Computed values

| crystal | space group | case | functional | remark | result | experiment |
|---|---|---|---|---|---|---|
| intermetallic V$_{10}$AgAu | C2/m | - | GGA-PBEsol | - | bulk modulus 196 GPa | - |
| ScZrN2 | R-3m | - | HSE06 | without LO-TO splitting | highest phonon wavenumber at q = 0 (without LO–TO splitting) 593 cm-1 | - |
| α-NaFeO2-type SrHfN2 | R-3m | +2% biaxial strain in the (0001) plane | r²SCAN | - | strain energy E$_s$ 13.23 meV atom⁻¹; average in-plane stress (tensile positive) 7.441 GPa | - |
| Y2InAlS6 | R3 | - | MACE-MPA-0+D3(BJ) (machine-learned potential) | - | volume 22 Å³ per atom | - |
| TaN (tantalum mononitride) | I4$_1$md | (001) in-plane biaxial strain of +2.4% | r²SCAN | - | volume 11 Å³ per atom | unstrained TaN (P6/mmm): volume = 11.31 Å³/atom (diffraction) |
| intermetallic CrMoPt$_8$ | P4/m | - | r2SCAN+rVV10 | - | ΔE$_f$ -0.2 eV per atom | - |
| Zr$_3$SeS$_5$ | R3 | (0001) in-plane biaxial strain of -0.5% | r2SCAN+D3(BJ) | - | lowest ω$_{opt}$(Γ) (< 0 if imaginary) 65.98 cm-1 | - |
| intermetallic Sn$_2$CuIn | P4/mmm | - | LDA | - | lowest ω$_{opt}$(Γ) (< 0 if imaginary) -54.59 cm-1 | - |
| Rb$_2$CrF$_4$ (rubidium chromium fluoride) | I4/mmm | - | r²SCAN | - | net spin moment 0.6 Bohr magnetons per atom | - |
| intermetallic CaMg$_3$ | Fm$\bar{3}$m | - | r²SCAN | - | N(E) within ~0.2 eV of E$_F$ 0.513 states/eV per atom; average electron speed at the Fermi level 6.790 10⁵ m/s; isotropic shear modulus μ (Hill approximation) 19.14 GPa; polycrystalline Young's modulus (Hill) 47.99 GPa; elastic tensor component C$_{11}$ 44.10 GPa; elastic tensor component C$_{12}$ 26.68 GPa | - |
| Ba$_3$SiSe$_4$O | R3m | - | r2SCAN+D3(BJ)-ATM | - | ΔE$_f$ -2.1 eV per atom | - |
| Ba2Sr2AsBiO | Imm2 | - | r²SCAN | - | m$_h$* (harmonic average over directions) 0.319 m0; ω$_{max}$(Γ) of the simulation cell 312.5 cm-1; E$_{mix}$ (ref. Sr$_4$AsBiO and Ba$_4$AsBiO, both I4mm) 13.13 meV atom⁻¹ | - |
| ScZnSn | Cmcm | - | optPBE-vdW | - | volume 20 Å³ per atom | - |
| BaSrCa$_2$Ge$_2$ (barium strontium calcium germanide) | Pmn2$_1$ | - | HSE06 | - | D$_{calc}$ 3.855 g cm⁻³; average distance from each atom to its closest neighbor 3.180 Å; cell length a 5.028 Å; b 8.366 Å; c 9.222 Å; ⟨d⟩ from the Ge site to its 9 NNs 3.360 Å | - |
| Al$_3$NAs$_2$ | I$\bar{4}$m2 | at 12 GPa | GGA-PBEsol | - | lowest ω$_{opt}$(Γ) (< 0 if imaginary) 56.43 cm-1; lattice thermal conductivity at room temperature, averaged over x, y and z 8.748 W m-1 K-1; κ$_L$ (⊥ c, 300 K) 11.28 W m-1 K-1; isotopically pure lattice thermal conductivity κ$_{pure}$ at room temperature, averaged over x, y and z 8.749 W m-1 K-1 | - |
| BaZnSbH | P3m1 | - | MACE-MPA-0+D3(BJ) (machine-learned potential) | - | bulk modulus 46 GPa | - |
| intermetallic HfMnAu$_4$ | C2/m | sheared by +1.5% between the [010] and [100] axes | HISS | - | calculated bandgap energy 0.0 eV | - |
| CsNaSeF₆ | P312, trigonal | +2% (0001) biaxial strain | GGA-PBEsol | - | lowest ω$_{opt}$(Γ) (< 0 if imaginary) 48.19 cm-1; relative permittivity ε$_r$ (electronic contribution, averaged over directions) 2.127; n$_∞$ (orientational average) 1.458; refractive index difference n$_e$ − n$_o$ -0.008 | - |
| D022 vanadium trialuminide | - | - | r2SCAN-L | - | N(E) within ~0.2 eV of E$_F$ 0.232 states/eV per atom; average electron speed at the Fermi level 1.985 10⁵ m/s | - |
| AuSb (gold antimonide) | I4/mmm | - | optB88-vdW | - | volume 24 Å³ per atom | - |
| In$_3$Al$_3$PN$_5$ | P3m1 | - | MS-PBEl | - | N(E) within ~0.4 eV of E$_F$ 0.101 states/eV per atom | - |
| RbAgBr$_2$ (rubidium silver bromide) | P4/nmm | lattice fixed to that of CsAgBr$_2$ | DD-r2SCANH | - | calculated bandgap energy 4.4 eV | - |
| MgThI$_6$ (magnesium thorium iodide) | P$\bar{3}$1m | - | HSE06+D3(BJ) | - | volume 40 Å³ per atom | - |
| CaCu$_3$B$_2$ (calcium copper boride) | P6/mmm | - | GGA-PBEsol | - | ΔE$_f$ 0.1 eV per atom | - |